Compound; Symmetry; System; Method; Remark; Result; measured
zinc-blende GaP; -; -; HSE06; -; theoretical electronic band gap 2.32 eV; band gap 2.26 eV (zinc blende, indirect)
alpha-cristobalite SiO2; P41212; -; LDA; -; energy relative to the C2/c phase -7.31 meV/atom; -
ordered Mg0.5Zn0.5O; R3m; +2% biaxial strain in the (10-10) plane, other dimensions held; PBE0@PBE; -; theoretical electronic band gap 3.90 eV; Mg0.5Zn0.5O (alloy): band gap 4.5 eV (film, metastable solid solution)
NiO8Cl2; -; ultrathin sheet, +1% biaxial strain in its plane; PBEsol; -; "mean NN distance 1.511 Å; distance between the outermost atomic planes 6.295 Å; shortest Ni nearest-neighbour distance 2.033 Å; largest Ni–ligand distance in the first coordination shell 2.033 Å"; -
HfVS4; C2/m; spins ferromagnetic; HSEsol; -; largest local spin magnetic moment μ_spin 1.003 μ_B; -
HfSiO4; Cmmm; +1.5% shear strain between [010] and [100]; PBE; -; effective mass of electrons 0.53 m₀; -
TaNb3N4; Pmmm; -; MACE-MPA-0 (machine-learned potential); -; average volume per atom 11.1 Å³ per atom; -
MnSnNAs; P3m1; on the lattice of MnSnNSb; PBEsol; -; "mean NN distance 2.088 Å; mean distance d_avg of the 3 nearest atoms from the As site 2.375 Å"; -
hexagonal HgO; -; -; HSE06@PBE; -; theoretical electronic band gap 2.19 eV; HgO (Pnma): band gap 2.21 eV (300 K)
Ti4AlN3 MAX phase; -; +2% biaxial strain in the (0001) plane, other dimensions held; PBEsol; without LO-TO splitting; highest-frequency Γ mode without LO–TO splitting 592 1/cm; unstrained Ti4AlN3 (P63/mmc): highest zone-centre phonon 596 cm⁻¹ (highest Raman-active mode, E1g, Raman spectroscopy)
LiInSeTe; I212121; -; LDA; -; effective mass of electrons 0.18 m₀; -
Si2CGe; P-4m2; -2% biaxial strain in the (001) plane; GFN1-xTB (tight binding); -; average volume per atom 16.0 Å³ per atom; -
La2TaNbO8; C2; -1.5% biaxial strain in the (100) plane; PET-OMat-S+D3(BJ) (machine-learned potential); -; average volume per atom 13.6 Å³ per atom; -
PdGeO2; R-3m; +1.2% biaxial strain in the (0001) plane; vdW-DF-cx; -; theoretical electronic band gap 0.00 eV; -
InGaAl4As6; P3m1; -; PBEsol; -; effective mass of electrons 0.07 m₀; -
ordered Hf0.5Zr0.5O2; Cmmm; +1.5% biaxial strain in the (001) plane; PBEsol; -; ε(0) 32.7; Hf0.5Zr0.5O2 (alloy, mixed orthorhombic/tetragonal): static permittivity 36 (298 K, 10 nm ALD film, oxygen-rich (10 s ozone dose), 1 kHz, zero bias, small-signal capacitance)
YAu2Tl; Fm-3m; at 1.5 GPa; PBEsol; -; theoretical electronic band gap 0.00 eV; -
ordered Ge0.875Si0.125; P3m1; -; GFN1-xTB (tight binding); doubtful: the gap is so narrow that the bands may be crossed or inverted; theoretical E_g^dir 0.101 eV; -
CaC2; P-1; started as P-1 (form 1); PBEsol; -; energy relative to the I4/mmm phase -0.63 meV/atom; -
Cd2SnMgO4; P4mm; -; r2SCAN; -; theoretical electronic band gap 0.58 eV; -
HfZrSe2Te2; -; sheet; PBE; -; vacuum work function 4.98 eV; -
matlockite-type SrFBr; P4/nmm; -1% uniaxial strain along [110]; PBE+D3(BJ); -; theoretical electronic band gap 5.01 eV; -
WMoSi2C4; P3m1; P3m1 order with 20% unlike pairs; PBEsol; -; density of states within about 0.4 eV of the Fermi energy 0.384 states/eV per atom; -
GeBi2Se2Te2; -; ultrathin sheet; r²SCAN+rVV10; -; theoretical electronic band gap 0.66 eV; -
RuPdZnPb; P4mm; -0.8% biaxial strain in the (001) plane; r²SCAN+rVV10; -; average volume per atom 16.0 Å³ per atom; -
Fe2CoNiB4; Pm; -; PET-OMat-S (machine-learned potential); -; lowest zone-centre optic mode frequency (negative when imaginary) 190.9 1/cm; -
Sn2ZrTiO6; P4/mmm; -; WC; -; theoretical electronic band gap 1.14 eV; -
Lu2TaNbO8; P2; -; MACE-MPA-0 (machine-learned potential); -; bulk modulus B 116 GPa; -
ScIn3O6; R3; -2% uniaxial strain along [0001]; MACE-MPA-0 (machine-learned potential); -; "E_strained − E_unstrained 2.567 meV/atom; uniaxial stress (+ tensile, − compressive) -3.164 GPa"; -
Cd4SnSiO8; I-4; -0.75% uniaxial strain along [001]; HSE06@PBE; -; theoretical electronic band gap 2.47 eV; -
tetragonal SiS2; I-42d; -4.5% uniaxial strain along [100]; r2SCAN; -; average volume per atom 21.7 Å³ per atom; unstrained SiS2 (I-42d): volume 21.34 Å³/atom (diffraction)
wurtzite InP; P63mc; -; HSE06; -; theoretical E_g^dir 1.452 eV; InP (P63mc): band gap 1.42 eV (nanostructure, 300 K, photoluminescence)